Simulation summary

compound	symmetry	expt.	functional	remark	volume [Å³ per atom]
TlScGeBr6	No. 149	-	GGA-PBEsol	-	33.1
CoFeMnScC	No. 47	-	PET-OMat-S (machine-learned potential)	-	11.4
CrCo5	Cm	-	GGA-PBEsol	doubtful	10.3
YPd7Si2	I4/mmm	-	r²SCAN	-	16.0
NiRuSrO6	No. 149	-	GGA-PBEsol	-	12.8
Ni14YLa3	No. 160	-	r²SCAN	-	14.5
Hg2Ba	No. 74	-	r²SCAN	-	31.5
PbCd3S4	No. 221	-	LDA	-	20.7
Ca4MgTe5	Immm	-	optB88-vdW	-	31.4
In2Ni2Ca	No. 12	-	GGA-PBEsol	-	19.6
PtMn3S8	No. 166	-	rVV10	-	19.2
ε1-Cu3Ge	Pmmn	-	GGA-PBEsol	-	12.2
InNi3Mg2	No. 194	-	r²SCAN	-	14.9
Zr3GeO8	No. 215	Zr3GeO8 (I-42m): volume 10.91 Å³/atom (diffraction)	HSE	-	10.7
Sn4PdNi7Hf4	No. 215	-	HSE	-	15.5
ordered Hf0.5Zr0.5Nb2Al4	No. 123	-	SevenNet-0 (machine-learned potential)	-	17.9
VTiN	No. 14	-	SevenNet-l3i5 (machine-learned potential)	-	11.4
Ag2PtRh2Pd	No. 12	-	MACE-MPA-0 (machine-learned potential)	-	15.8
Au3Cu9Pd2	No. 139	-	GGA-PBEsol	-	14.2
Zn3Se2Te	No. 186	-	Stillinger-Weber (force field)	-	24.7
Sc8BiSbTe6	Fmm2	-	HSE	-	25.8
CdCrO6I	No. 149	-	r²SCAN	not the ground state	12.1
ZrTi3V6Ir2	R3m	-	r²SCAN	-	15.3
SnIrHf	No. 62	-	SevenNet-l3i5 (machine-learned potential)	-	19.8